{"formula": "LiNbO3", "sg": "Pna2_1", "case": "biaxially strained by +1.2% in the (001) plane", "experiment": "unstrained LiNbO3 (R3c): density = 4.64 g/cm³ (298 K)", "xc": "DFT-PBEsol", "a-axis lattice constant [Å]": 5.445, "b-axis lattice constant [Å]": 5.200, "lattice parameter c [Å]": 7.554, "density ρ [g/cc]": 4.591, "average nearest-neighbor distance [Å]": 1.923, "d_min(Li–first shell) [Å]": 1.999}
{"formula": "AgNO3", "sg": "R-3c", "xc": "DFT-PBEsol", "density of states within about 0.2 eV of the Fermi energy [states/eV per atom]": 1.047}
{"formula": "CSiO4", "sg": "I41md", "case": "+1.2% uniaxial strain along [110]", "xc": "mBJ", "reciprocal of the direction-averaged inverse hole effective mass [mₑ]": 2.748}
{"formula": "Al3P2As", "sg": "P3m1", "xc": "DFT (LDA)", "reciprocal of the direction-averaged inverse hole effective mass [mₑ]": 0.307, "G_Hill [GPa]": 44.92, "aggregate Young's modulus Y (VRH) [GPa]": 114.5, "elastic constant C11 [GPa]": 153.6, "elastic constant C12 [GPa]": 54.96}
{"formula": "thiospinel Sc2MnS4", "case": "-1.6% strain applied along the [001] axis", "experiment": "unstrained Sc2MnS4 (Fd-3m): volume = 21.30 Å³/atom (diffraction)", "xc": "SevenNet-0 (machine-learned potential)", "atomic volume [A^3/atom]": 21.3}
{"formula": "SrSi2", "sg": "P4132", "experiment": "volume = 23.26 Å³/atom (diffraction)", "xc": "PET-OMat-S (machine-learned potential)", "atomic volume [A^3/atom]": 23.5}
{"formula": "TiSnPt2S8", "sg": "C2/m", "case": "biaxially strained by +3.6% in the (001) plane", "xc": "GFN1-xTB (tight binding)", "remark": "doubtful: it relaxed to a cell whose proportions differ from the given one's by over 8%", "reciprocal of the direction-averaged inverse hole effective mass [mₑ]": 0.879, "strain energy [meV per atom]": 10.09, "average in-plane stress (σxx + σyy)/2 (tensile > 0) [GPa]": 2.302}
{"formula": "TeMoO6", "case": "2D sheet", "xc": "DFT-PBEsol", "average nearest-neighbor distance [Å]": 1.823, "geometric thickness (center to center of the outermost atoms) [Å]": 6.384, "a-axis lattice constant [Å]": 3.748, "b-axis lattice constant [Å]": 3.803, "Te-site bond length averaged over the 5 nearest neighbours [Å]": 1.936}
{"formula": "δ-HfN", "xc": "DFT-PBEsol", "remark": "without LO-TO splitting", "maximum zone-center phonon frequency (no LO-TO splitting) [cm^-1]": 503}
{"formula": "Mg4ZrSiO8", "sg": "C2/m", "xc": "MACE-MPA-0 (machine-learned potential)", "remark": "without LO-TO splitting", "maximum zone-center phonon frequency (no LO-TO splitting) [cm^-1]": 687}
{"formula": "CuInW2O8", "sg": "C2/c", "case": "-1% biaxial strain in the (001) plane", "experiment": "CuInW2O8 (C2/c): a = 9.658, b = 11.65, c = 4.986 Å (X-ray diffraction, on the paper's own axes)", "xc": "DFT-PBEsol", "a-axis lattice constant [Å]": 9.449, "b-axis lattice constant [Å]": 11.52, "lattice parameter c [Å]": 5.020, "density ρ [g/cc]": 8.197, "average nearest-neighbor distance [Å]": 1.899, "d_min(Cu–first shell) [Å]": 2.049}
{"formula": "KY2AgO4", "sg": "C2/m", "case": "biaxially strained by -1.6% in the (010) plane", "xc": "DFT-PBEsol", "a-axis lattice constant [Å]": 11.59, "b-axis lattice constant [Å]": 3.464, "lattice parameter c [Å]": 5.871, "density ρ [g/cc]": 5.564, "average nearest-neighbor distance [Å]": 2.326, "d_min(Ag–first shell) [Å]": 2.594}
{"formula": "Fe3CoB4", "sg": "Pm", "case": "+1% strain applied along the [001] axis", "xc": "DFT-PBEsol", "atomic volume [A^3/atom]": 7.7}
{"formula": "AgCu2Al", "sg": "Imm2", "xc": "EAM (force field)", "G_Hill [GPa]": 32.58, "aggregate Young's modulus Y (VRH) [GPa]": 89.40, "VRH Poisson's ratio": 0.372, "speed of sound (longitudinal, polycrystalline) [km/s]": 4.652, "aggregate shear-wave velocity VS [km/s]": 2.100, "Debye temperature ΘD from the average sound velocity [K]": 287.7}
{"formula": "Ga3PAs2", "sg": "P3m1", "case": "-1% strain applied along the [1-100] axis", "xc": "MACE-MPA-0 (machine-learned potential)", "strain energy [meV per atom]": 0.695, "stress along the uniaxial loading direction (positive for tension) [GPa]": -0.976}
{"formula": "GeSi2O6", "sg": "C2", "case": "biaxially strained by +1% in the (100) plane", "xc": "AM05", "calculated minimum direct band gap [eV]": 4.591}
{"formula": "GaBAsSb", "sg": "Pmm2", "xc": "MACE-MPA-0 (machine-learned potential)", "remark": "doubtful: it relaxed to a cell whose proportions differ from the given one's by over 8%; without LO-TO splitting", "maximum zone-center phonon frequency (no LO-TO splitting) [cm^-1]": 407}
{"formula": "CuPt-type Ga2AsSb", "xc": "DFT (LDA)", "atomic volume [A^3/atom]": 25.0}
{"formula": "Ti3NbN4", "sg": "P4/mmm", "case": "-1.2% strain applied along the [110] axis", "xc": "DFT-PBE", "average lateral strain [%]": 0.207}
{"formula": "Zr2MoRh3", "sg": "R-3m", "case": "biaxially strained by -1.5% in the (0001) plane", "xc": "DFT-PBE", "lattice strain perpendicular to the (0001) planes [%]": 1.232}
{"formula": "In2MnSnTe4", "sg": "I-42m", "case": "biaxially strained by +0.8% in the (001) plane", "xc": "DFT (LDA)", "calculated bandgap energy [eV]": 0.00}
{"formula": "YNbO4", "sg": "P-4m2", "case": "P = 12 GPa", "experiment": "YNbO4 (monoclinic fergusonite, C2/c) at ambient pressure: band gap = 4.55 eV (powder, UV-vis diffuse reflectance)", "xc": "HSE06@PBE", "calculated bandgap energy [eV]": 3.73}
{"formula": "LaLuTa2O8", "sg": "P2", "case": "lattice parameters set to YLuTa2O8 values", "xc": "SCAN", "remark": "doubtful: the cell isn't fully relaxed", "average electron effective mass [mₑ]": 1.75}
{"formula": "zincblende MgSe", "experiment": "MgSe (Fm-3m): bulk modulus = 62.8 GPa (powder, energy-dispersive X-ray diffraction under pressure)", "xc": "DFT-r2SCAN", "K0 [GPa]": 51}
{"formula": "Mg2SSe", "sg": "P-4m2", "xc": "vdW-DF2", "atomic volume [A^3/atom]": 26.2}
{"formula": "LaPb2TaO6", "sg": "Pmm2", "xc": "DFT-PBE", "remark": "doubtful", "reciprocal of the direction-averaged inverse hole effective mass [mₑ]": 1.017}
{"formula": "Cu2ZnSnS4", "sg": "I-42m", "case": "+0.8% uniaxial strain along [001]", "xc": "LAK", "calculated bandgap energy [eV]": 0.63}
{"formula": "CdAl3", "sg": "P-6m2", "xc": "PET-MAD-S 1.6 (machine-learned potential)", "elastic constant C44 [GPa]": 15.62, "VRH Poisson's ratio": 0.376, "speed of sound (longitudinal, polycrystalline) [km/s]": 4.769, "aggregate shear-wave velocity VS [km/s]": 2.126, "Debye temperature ΘD from the average sound velocity [K]": 274.6}
{"formula": "Li2BiNbO6", "sg": "R3", "case": "-1.5% (0001) biaxial strain, out-of-plane dimension fixed", "xc": "MACE-MPA-0 (machine-learned potential)", "strain energy [meV per atom]": 3.919, "average in-plane stress (σxx + σyy)/2 (tensile > 0) [GPa]": -3.724}
{"formula": "TiMoN", "sg": "I-4m2", "case": "biaxially strained by +0.8% in the (001) plane", "xc": "PET-OMat-S (machine-learned potential)", "strain energy [meV per atom]": 1.542, "average in-plane stress (σxx + σyy)/2 (tensile > 0) [GPa]": 2.392}
{"formula": "NaLiMn2S4", "sg": "Pmm2", "xc": "DFT-PBE", "remark": "not the ground state", "atomic volume [A^3/atom]": 17.6}
{"formula": "In6Te7", "sg": "P2_1/m", "xc": "DFT (LDA)", "remark": "doubtful: it includes the strain energy of another functional's geometry", "formation enthalpy [eV/atom]": -0.24}